Si7Ge [R3] by DFT (PBE) -> cell volume per atom 18.9 Å³/atom
SrSnO2 [P21/c, No. 14] by SevenNet-l3i5+D3(BJ) (machine-learned potential) -> cell volume per atom 17.1 Å³/atom
CaZn3O4 [Amm2, No. 38] by PET-OMAD-S (machine-learned potential) -> cell volume per atom 13.5 Å³/atom
YInN2 [P4/mmm, No. 123] by DFT (PBEsol) -> cell volume per atom 13.6 Å³/atom
NiAl [R-3m] by EAM (force field) -> cell volume per atom 12.2 Å³/atom [measured: NiAl (Pm-3m): volume 11.96 Å³/atom (diffraction)]
CoNiTi2O6 [R3, No. 146] by DFT (PBEsol) -> cell volume per atom 9.9 Å³/atom
Al4As3P [Pm, No. 6] by PET-MAD-S 1.6 (machine-learned potential) -> cell volume per atom 22.3 Å³/atom
bulk Janus 3R-MoSSe by PBE+rVV10L -> cell volume per atom 19.4 Å³/atom
Si by DFT (PBEsol) -> cell volume per atom 20.0 Å³/atom [measured: volume 20.02 Å³/atom (300 K, diffraction)]
rock-salt ZnO [Fm-3m] by r2SCAN meta-GGA -> cell volume per atom 9.8 Å³/atom [measured: ZnO (P63mc): volume 11.90 Å³/atom (293 K, diffraction)]
4H-Ag [P63/mmc, No. 194] by MACE-MPA-0 (machine-learned potential) -> cell volume per atom 18.0 Å³/atom [measured: volume 18.04 Å³/atom (diffraction)]
MgZnTe2 [P-4m2, No. 115] by DFT (PBE) -> cell volume per atom 32.0 Å³/atom
Sc4InGa [P-6m2] by DFT (PBE) -> cell volume per atom 21.9 Å³/atom
B2 RuAl [Pm-3m] by DFT (PBE) -> cell volume per atom 13.6 Å³/atom [measured: volume 13.39 Å³/atom (diffraction)]
TaRhTe4 [Pmn21] by PBE+D3(BJ) -> cell volume per atom 25.1 Å³/atom
rock-salt RbCl by DFT (PBEsol) -> cell volume per atom 35.0 Å³/atom [measured: volume 35.63 Å³/atom (diffraction)]